{"compound": "TeO3", "space_group": "R-3c", "system": "at 10 GPa", "method": "PBE", "lattice constant a [Å]": 4.835, "lattice constant c [Å]": 13.14, "density [g/cm³]": 6.575, "mean distance to the nearest neighbour [Å]": 1.929, "shortest distance from Te to its first shell of neighbours [Å]": 1.929, "longest distance from Te to its first shell of neighbours [Å]": 1.929, "expt.": "TeO3 (R-3c) at ambient pressure: a = 4.901, c = 13.03 Å (powder X-ray diffraction), density 5.08 g/cm³ (288 to 298 K)"}
{"compound": "tungsten molybdenum nitride (WMoN2)", "space_group": "P-6m2, hexagonal", "system": "-2% equibiaxial strain in (0001)", "method": "PBE", "lattice constant a [Å]": 2.815, "lattice constant c [Å]": 5.852, "density [g/cm³]": 12.73, "mean distance to the nearest neighbour [Å]": 2.169, "shortest distance from W to its first shell of neighbours [Å]": 2.152, "longest distance from W to its first shell of neighbours [Å]": 2.152}
{"compound": "KBiTi2O6", "space_group": "Fm-3m", "system": "at 6 GPa", "method": "r2SCAN", "lattice constant a [Å]": 7.708, "density [g/cm³]": 6.379, "mean distance to the nearest neighbour [Å]": 2.087, "shortest distance from K to its first shell of neighbours [Å]": 2.725, "longest distance from K to its first shell of neighbours [Å]": 2.725, "change in volume [%]": -2.855, "expt.": "K0.5Bi0.5TiO3 (alloy, tetragonal, P4mm) at ambient pressure: density 5.77 g/cm³ (ceramic, 298 K, X-ray density, powder XRD Rietveld)"}
{"compound": "mercury zinc tin phosphide (HgZn2Sn3P6)", "space_group": "P-4m2, tetragonal", "system": "+1% equibiaxial strain in (110)", "method": "PBE", "lattice constant a [Å]": 4.085, "lattice constant c [Å]": 17.59, "density [g/cm³]": 4.942, "mean distance to the nearest neighbour [Å]": 2.489, "shortest distance from Zn to its first shell of neighbours [Å]": 2.414, "longest distance from Zn to its first shell of neighbours [Å]": 2.415}
{"compound": "B3Al2Sb5", "space_group": "I-4m2, tetragonal", "system": "-0.5% equibiaxial strain in (001)", "method": "PBE", "lattice constant a [Å]": 3.946, "lattice constant c [Å]": 29.11, "density [g/cm³]": 5.093, "mean distance to the nearest neighbour [Å]": 2.404, "shortest distance from Al to its first shell of neighbours [Å]": 2.620, "longest distance from Al to its first shell of neighbours [Å]": 2.620}
{"compound": "magnesium zinc oxide (MgZnO2)", "space_group": "P3m1, trigonal", "method": "PBEsol", "lattice constant a [Å]": 3.265, "lattice constant c [Å]": 20.55, "density [g/cm³]": 4.260, "mean distance to the nearest neighbour [Å]": 1.973, "shortest distance from Mg to its first shell of neighbours [Å]": 1.962, "longest distance from Mg to its first shell of neighbours [Å]": 1.990}
{"compound": "gallium aluminum tin oxide (Ga2Al2SnO8)", "space_group": "C2/m, monoclinic", "method": "r2SCAN", "lattice constant a [Å]": 11.96, "lattice constant b [Å]": 3.054, "lattice constant c [Å]": 9.467, "density [g/cm³]": 5.048, "mean distance to the nearest neighbour [Å]": 1.839, "β of the conventional cell [°]": 123.2}
{"compound": "spinel CdCr2S4", "space_group": "Fd-3m", "system": "no spin", "method": "PBEsol", "lattice constant a [Å]": 9.933, "density [g/cm³]": 4.671, "mean distance to the nearest neighbour [Å]": 2.347, "expt.": "CdCr2S4 (cubic spinel, Fd-3m): a = 10.247 Å (300 K, X-ray diffraction); CdCr2S4 (spinel, Fd-3m): density 4.26 g/cm³ (X-ray)"}
{"compound": "tausonite (SrTiO3)", "method": "LDA", "lattice constant a [Å]": 3.854, "density [g/cm³]": 5.322, "mean distance to the nearest neighbour [Å]": 2.087, "shortest distance from Ti to its first shell of neighbours [Å]": 1.927, "longest distance from Ti to its first shell of neighbours [Å]": 1.927, "expt.": "a = 3.904 Å (cubic perovskite), density 5.11 g/cm³ (cubic)"}
{"compound": "hafnium sulfide (HfS3)", "space_group": "P21/m, monoclinic", "system": "under uniaxial strain of -1% in the [001] direction", "method": "PBE+D3(BJ)", "lattice constant a [Å]": 5.049, "lattice constant b [Å]": 3.577, "lattice constant c [Å]": 8.787, "density [g/cm³]": 5.790, "mean distance to the nearest neighbour [Å]": 2.332, "shortest distance from Hf to its first shell of neighbours [Å]": 2.577, "expt.": "HfS3 (monoclinic ZrSe3-type, P21/m): a = 5.114, b = 3.608, c = 8.974 Å (powder XRD, on the paper's own axes); unstrained HfS3 (P21/m): density 5.7 g/cm³"}
{"compound": "InGa3Se2S2", "space_group": "P3m1, trigonal", "system": "+1.2% equibiaxial strain in (0001)", "method": "PBE+D3(BJ)", "lattice constant a [Å]": 3.799, "lattice constant c [Å]": 15.79, "density [g/cm³]": 4.593, "mean distance to the nearest neighbour [Å]": 2.472, "shortest distance from Se to its first shell of neighbours [Å]": 2.489, "longest distance from Se to its first shell of neighbours [Å]": 2.491}
{"compound": "intermetallic Au3Cu3Sn2", "space_group": "P-6m2, hexagonal", "method": "PBEsol", "lattice constant a [Å]": 6.005, "lattice constant c [Å]": 4.260, "density [g/cm³]": 12.72, "mean distance to the nearest neighbour [Å]": 2.735}
{"compound": "intermetallic Ru3Ir", "space_group": "Pmm2, orthorhombic", "system": "+1.5% equibiaxial strain in (001)", "method": "PBE", "lattice constant a [Å]": 2.769, "lattice constant b [Å]": 4.382, "lattice constant c [Å]": 4.689, "density [g/cm³]": 14.46, "mean distance to the nearest neighbour [Å]": 2.695, "shortest distance from Ir to its first shell of neighbours [Å]": 2.699}
{"compound": "hcp Re", "space_group": "P63/mmc, hexagonal", "system": "+1% equibiaxial strain in (11-20)", "method": "PBE", "lattice constant a [Å]": 2.790, "lattice constant c [Å]": 4.526, "density [g/cm³]": 20.45, "mean distance to the nearest neighbour [Å]": 2.753, "shortest distance from Re to its first shell of neighbours [Å]": 2.753, "longest distance from Re to its first shell of neighbours [Å]": 2.790, "expt.": "unstrained Re (P63/mmc): a = 2.76, c = 4.45 Å; unstrained Re (hcp, P63/mmc): density 21.02 g/cm³ (293 K)"}
{"compound": "tungsten molybdenum sulfide (WMoS4)", "system": "atomically thin sheet", "method": "PBE", "lattice constant a [Å]": 3.186, "lattice constant b [Å]": 5.519, "mean distance to the nearest neighbour [Å]": 2.414, "height between the outermost atoms [Å]": 3.133}
{"compound": "PbVO3", "space_group": "P4mm", "method": "r2SCAN", "lattice constant a [Å]": 3.786, "lattice constant c [Å]": 4.767, "density [g/cm³]": 7.439, "mean distance to the nearest neighbour [Å]": 1.937, "shortest distance from Pb to its first shell of neighbours [Å]": 2.403, "longest distance from Pb to its first shell of neighbours [Å]": 2.403, "expt.": "a = 3.803, c = 4.65 Å (90 K, diffraction)"}
{"compound": "CsFeZn3F9", "space_group": "P-6c2", "method": "PBE+U", "lattice constant a [Å]": 7.561, "lattice constant c [Å]": 11.17}
{"compound": "TaNbO5", "space_group": "Pm", "system": "+0.8% biaxial strain in the (001) plane", "method": "PBEsol", "lattice constant a [Å]": 3.869, "lattice constant b [Å]": 3.884, "lattice constant c [Å]": 6.754, "density [g/cm³]": 6.038, "mean distance to the nearest neighbour [Å]": 1.933, "shortest distance from Nb to its first shell of neighbours [Å]": 1.871}
{"compound": "Zr3TiO8", "space_group": "Amm2", "system": "at 4 GPa", "method": "r2SCAN", "lattice constant a [Å]": 3.540, "lattice constant b [Å]": 7.051, "lattice constant c [Å]": 10.34, "density [g/cm³]": 5.786, "mean distance to the nearest neighbour [Å]": 2.007, "shortest distance from O to its first shell of neighbours [Å]": 1.937}
{"compound": "MnHg2Ga2", "space_group": "Fmmm", "system": "-3.6% biaxial strain in the (001) plane", "method": "PBEsol", "remark": "not the ground state", "lattice constant a [Å]": 5.689, "lattice constant b [Å]": 7.280, "lattice constant c [Å]": 9.072, "density [g/cm³]": 10.53, "mean distance to the nearest neighbour [Å]": 2.457, "shortest distance from Hg to its first shell of neighbours [Å]": 2.677}
{"compound": "NaLaZrTiO6", "space_group": "P2/m", "method": "PBE", "lattice constant a [Å]": 5.508, "lattice constant b [Å]": 4.083, "lattice constant c [Å]": 5.724, "density [g/cm³]": 5.121, "mean distance to the nearest neighbour [Å]": 2.108, "β of the conventional cell [°]": 90.36}
{"compound": "zirconium niobium molybdenum nitride (ZrNb3Mo2N6)", "space_group": "P3m1, trigonal", "system": "-1.2% equibiaxial strain in (0001)", "method": "PBE", "lattice constant a [Å]": 2.901, "lattice constant c [Å]": 17.55, "density [g/cm³]": 8.383, "mean distance to the nearest neighbour [Å]": 2.203, "shortest distance from Nb to its first shell of neighbours [Å]": 2.192, "longest distance from Nb to its first shell of neighbours [Å]": 2.245}
{"compound": "intermetallic Ca6NiAu7", "space_group": "R-3, rhombohedral", "method": "PBE", "lattice constant a [Å]": 13.83, "lattice constant c [Å]": 5.839}
{"compound": "gamma-TiH", "space_group": "P42/mmc, tetragonal", "method": "r2SCAN", "lattice constant a [Å]": 2.950, "lattice constant c [Å]": 4.563, "density [g/cm³]": 4.088, "mean distance to the nearest neighbour [Å]": 1.865, "shortest distance from Ti to its first shell of neighbours [Å]": 1.865, "longest distance from Ti to its first shell of neighbours [Å]": 1.865}